Calculated properties

LiCoAs(001) surface (P4/nmm) (film thickness 12.3 Å) was studied in DFT (r2SCAN), where its workfunction equals 2.92 eV.
Within DFT (LDA), the (110) surface of KHg2 (Imma) (4.3 Å film) is found to have a workfunction of 3.04 eV.
A nanosheet of C was studied in DFT-PBE (remark: doubtful), where its workfunction equals 4.22 eV.
A (111)-oriented slab of Ru (t ≈ 11 Å, outermost Ru atoms replaced with Au) was studied in DFT-PBE, where its workfunction equals 5.21 eV.
orthorhombic NiGe(001) surface (Pnma) (film thickness 8.8 Å) was studied in DFT (LDA), where its workfunction equals 4.62 eV.
Within DFT (r2SCAN), Zr3CN2(010) surface (Immm) (film thickness 4.6 Å) is found to have a workfunction of 2.23 eV.
Within DFT-PBEsol, the (11-20) surface of AlB2-type TiB2 (P6/mmm) (7.5 Å film) is found to have a workfunction of 4.67 eV. When TiB2 (P6/mmm) is measured, the work function is 3.88 eV (thermionic constant term, thermionic emission).
Within DFT-PBE, the (0001) surface of hcp Ni (P63/mmc) (8.2 Å film) is found to have a workfunction of 5.10 eV. As measured, Ni (Fm-3m) has a work function of 5.15 eV (clean metal electrode).
PtCoAl(100) surface (I4mm) (film thickness 4.1 Å) was studied in DFT-PBEsol, where its workfunction equals 4.55 eV.
Within DFT-PBEsol, MnFe2Co2(001) surface (C2/m) (film thickness 8.9 Å) is found to have a workfunction of 4.41 eV.
AgAl(11-20) surface (P-6m2) (film thickness 7.3 Å) was studied in DFT-PBEsol, where its workfunction equals 4.28 eV.
ordered Mg0.5Zn0.5O(010) surface (Cmmm) (film thickness 3.9 Å) was studied in DFT-PBE, where its workfunction equals 4.81 eV.
Within DFT-PBEsol, BaFe2PAs(100) surface (I4mm) (film thickness 5.8 Å) (remark: doubtful) is found to have a workfunction of 3.72 eV.
Within DFT-PBEsol, TiN(110) surface (film thickness 4.5 Å) is found to have a workfunction of 3.26 eV. Experimentally, TiN (Fm-3m) has a work function of 4.5 eV (approximate value).
C40 TaGe2(0001) surface (film thickness 6.7 Å) was studied in DFT-PBE, where its workfunction equals 4.28 eV.
LiMoC2(11-20) surface (R-3m) (film thickness 7.7 Å) was studied in DFT (LDA), where its workfunction equals 5.06 eV.
The (10-10) surface of HfZr2N3 (P-3m1) (5.5 Å film) was studied in r2SCAN+rVV10, where its workfunction equals 3.84 eV.
NbSiC2(11-20) surface (R3m) (film thickness 9.6 Å) was studied in DFT-PBEsol, where its workfunction equals 4.00 eV.
Within DFT-PBEsol, RhPt(10-10) surface (R-3m) (film thickness 5.5 Å) is found to have a workfunction of 5.27 eV.
Ag(001) surface (film thickness 10.4 Å) was studied in DFT-PBE, where its workfunction equals 4.21 eV. Measurements on the (001) surface of Ag (Fm-3m) find a work function of 4.64 eV (fcc, single crystal, (001) face).
The (11-20) surface of W2Ag (P-3m1) (9.3 Å film) was studied in DFT (LDA), where its workfunction equals 4.95 eV.
Within AM05, the (100) surface of HfTiN (Pmn21) (7.8 Å film) is found to have a workfunction of 2.60 eV.
Within r2SCAN+rVV10, MoN(10-10) surface (P63/mmc) (film thickness 12.4 Å) is found to have a workfunction of 4.90 eV. When MoN (phase not stated) is measured, the work function is 5.33 eV (capacitor top electrode material).
Au3In(100) surface (Pmmn) (film thickness 9.4 Å) was studied in DFT-PBEsol, where its workfunction equals 4.94 eV.
Within DFT (r2SCAN), Sr2CuO4(001) surface (I4/mmm) (film thickness 12.1 Å) is found to have a workfunction of 3.89 eV.
Within DFT (r2SCAN), PdSn4(001) surface (Ccce) (film thickness 9.8 Å) is found to have a workfunction of 4.43 eV.
Within DFT (LDA), LiZn(001) surface (Fd-3m) (film thickness 8.9 Å) is found to have a workfunction of 3.46 eV.
Within DFT-PBE, a (0001) film of Al (about 12 Å thick) is found to have a workfunction of 4.12 eV.
The (001) surface of Fe (Fd-3m) (6.1 Å film) was studied in DFT-PBE, where its workfunction equals 4.02 eV. In the lab, Fe (Im-3m) shows a work function of 4.67 eV ((001) face).
PbSn4Se5(100) surface (I4/mmm) (film thickness 6.3 Å) was studied in DFT-PBEsol, where its workfunction equals 4.23 eV.
The (001) surface of PtNi2 (P2/m) (18.8 Å film) was studied in DFT-PBEsol, where its workfunction equals 5.39 eV.
Within optB88-vdW, Au2AgSn(001) surface (Cmcm) (film thickness 9.8 Å) is found to have a workfunction of 4.84 eV.